DFT results

According to r2SCAN+D3(BJ), monoclinic C2H9N4O4As [Cc] (under 1 GPa pressure) has a calculated band gap of 5.34 eV. According to PBEsol, tetragonal Mo1 Se4 Sn1 [I4_1md] has a calculated band gap of 0.00 eV. At the r2SCAN+D3(BJ)-ATM level, V2CSb [P63/mmc] (+4.5% biaxial strain in the (0001) plane) shows a calculated band gap of 0.00 eV. According to r2SCAN0, orthorhombic ordered Cs2AuAs0.5Sb0.5 [Amm2] has a calculated band gap of 2.38 eV. According to r²SCAN, A15 Nb has a calculated band gap of 0.00 eV. Experiment gives Nb (Im-3m) a band gap of 0 eV (a metal, no gap). At the PBEsol level, trigonal Bi1 O3 Y1 [P-3m1] shows a calculated band gap of 2.05 eV. Experimentally, Bi1 O3 Y1 (defective fluorite-type cubic, Fm-3m) has a smallest direct gap of 3.6 eV (film, spectroscopic ellipsometry and optical transmission). At the r2SCAN0 level, trigonal Na2 Se2 Sr1 [P-3m1] ((11-20) in-plane biaxial strain of +2%) shows a calculated band gap of 4.20 eV. According to evGW0@PBEsol, ε-Bi2O3 (uniaxially strained by +1% along [100]) has a calculated band gap of 3.20 eV. As measured, unstrained Bi2O3 (P21/c) has a band gap of 2.8 eV (approximate). At the r²SCAN level, orthorhombic Cr1 Ni6 W1 [Pmm2] shows a calculated band gap of 0.00 eV. At the optPBE-vdW level, tetragonal Ni2 Rh5 [I4/mmm] (under 2 GPa pressure) shows a calculated band gap of 0.00 eV. At the HSE06 level, orthorhombic Cd1 O3 Zr1 [Pnma] (under 10 GPa pressure) shows a calculated band gap of 4.45 eV. According to SCAN+rVV10, tetragonal Ni2 Pd1 Pt2 Ru1 [P4/mmm] ((001) in-plane biaxial strain of -1%) has a calculated band gap of 0.00 eV. At the SCAN level, trigonal Cl6 In1 Lu1 Pb1 [P312] shows a calculated band gap of 4.15 eV. According to HSE06, an atomically thin sheet of Br2 Cd1 (uniaxially strained in-plane by +2%, normal to a shortest lattice vector) has a calculated band gap of 4.23 eV. According to PBEsol, orthorhombic Pt1 Sn4 [Ccce] (uniaxially strained by -0.5% along [100]) has a calculated band gap of 0.00 eV. As measured, unstrained Pt1 Sn4 (orthorhombic Pt1 Sn4 type, Ccce) has a band gap of 0 eV (metallic, no gap). According to TASK, SnO [Pmn21] has a calculated band gap of 2.41 eV. As measured, SnO (P4/nmm) has a band gap of 0.7 eV (indirect, optical absorption). According to sX-LDA, orthorhombic As2 Mo1 [Cmc2_1] has a calculated band gap of 0.00 eV. As measured, As2 Mo1 (C2/m) has a band gap of 0 eV (a metal, no gap). According to HSE06, monoclinic Hf1 N6 Y5 [C2/m] (under 15 GPa pressure) has a calculated band gap of 0.00 eV. According to PBEsol, tetragonal Al2 Co2 Fe1 Pt1 Ti2 [P-4m2] has a calculated band gap of 0.00 eV. According to HSE06, triclinic ordered InAl0.5Ga0.5Se3 [P1] (uniaxially strained by +2.25% along [001]) has a calculated band gap of 1.98 eV. At the MS0 level, PbMg2S3 [P3m1] shows a calculated band gap of 1.74 eV. At the TM level, orthorhombic Cu2 Ge1 Se4 Zn1 [Aem2] shows a calculated band gap of 0.00 eV. Experimentally, Cu2 Ge1 Se4 Zn1 (tetragonal) has a band gap of 1.63 eV. According to PBEsol, orthorhombic Cu1 S2 Sr1 [Cmcm] has a calculated band gap of 0.00 eV. According to DD-r2SCANH, tetragonal Cs1 Na2 Sb1 Se4 [I-42m] (uniaxially strained by +0.8% along [100]) has a calculated band gap of 3.44 eV.